With DFT (PBE), we obtain for a 2D sheet of WS2 [P63/mmc] (5L) an ionization potential (IP) of 4.93 eV. Measurements on WS2 (R3m) find an ionisation energy of 5.74 eV (film, 1 layer). With MACE-MPA-0 (machine-learned potential), we obtain for Ta2Sc5LuO14 [C2] a heat of formation of -3.47 eV atom⁻¹.